{"compound": "Co₄MgTe₂Se₃", "space_group": "P1, no. 1", "method": "PET-OMat-S (machine-learned potential)", "cell volume per atom [Å3/atom]": 19.6}
{"compound": "zinc-blende cadmium sulphide", "space_group": "F4̄3m, no. 216", "system": "under uniaxial strain of +2% in the [001] direction", "measured": "unstrained CdS (F-43m): volume = 24.81 Å³/atom (diffraction)", "method": "r2SCAN", "cell volume per atom [Å3/atom]": 25.5}
{"compound": "Mo₂VNb₅", "space_group": "C2, no. 5", "system": "under uniaxial strain of -3% in the [100] direction", "method": "PBEsol", "cell volume per atom [Å3/atom]": 16.3}
{"compound": "RuWV₂Ta₂", "space_group": "P4mm, no. 99", "method": "HSE06", "cell volume per atom [Å3/atom]": 15.1}
{"compound": "BeZn3S4", "space_group": "P-43m", "system": "-0.8% uniaxial strain along [001]", "method": "PET-OMat-S (machine-learned potential)", "cell volume per atom [Å3/atom]": 18.6}
{"compound": "KZrF5", "space_group": "Immm", "system": "-1.5% biaxial strain in the (001) plane", "measured": "unstrained KZrF5 (P-1): volume = 13.64 Å³/atom (293 K, diffraction)", "method": "r²SCAN+SOC", "cell volume per atom [Å3/atom]": 19.6}
{"compound": "Sr4SeS2Te", "space_group": "Pmmm", "method": "HSE06", "cell volume per atom [Å3/atom]": 31.0}
{"compound": "Bi₃Hf₂Cu", "space_group": "P4̄m2, no. 115", "method": "PET-OMat-S (machine-learned potential)", "cell volume per atom [Å3/atom]": 23.9}
{"compound": "Ir₂NbTiCa", "space_group": "I4̄m2, no. 119", "method": "PBEsol", "cell volume per atom [Å3/atom]": 19.6}
{"compound": "GaIn₃Cd₂O₈", "space_group": "R3̄m, no. 166", "method": "PET-OMAD-S (machine-learned potential)", "cell volume per atom [Å3/atom]": 13.3}
{"compound": "Sn₄S₂TeSe", "space_group": "Pm, no. 6", "method": "LDA", "cell volume per atom [Å3/atom]": 25.4}
{"compound": "ZnMgSi₂P₄", "space_group": "Cm, no. 8", "method": "LDA", "cell volume per atom [Å3/atom]": 19.4}